First-principles data

| formula | space group | method | formation energy per atom [eV/atom] | measured |
|---|---|---|---|---|
| B2 ScPt | Pm-3m | PBE | -1.22 | formation enthalpy -209.6 kJ/mol |
| FO3PPb | P31 | r2SCAN | -2.26 | - |
| Nb2SnTa | P42/mmc | r2SCAN | -0.18 | - |
| AsBi2NbO8 | I-4 | r²SCAN+rVV10 | -1.92 | - |
| AsAuRb2 | Cmcm | r²SCAN+rVV10 | -0.58 | - |
| CaP2Si | I-42d | r²SCAN+rVV10 | -0.80 | - |
| AcNaRh4 | F-43m | r2SCAN | -0.25 | - |
| BaCu2P2 | I4/mmm | rev-vdW-DF2 | -0.56 | - |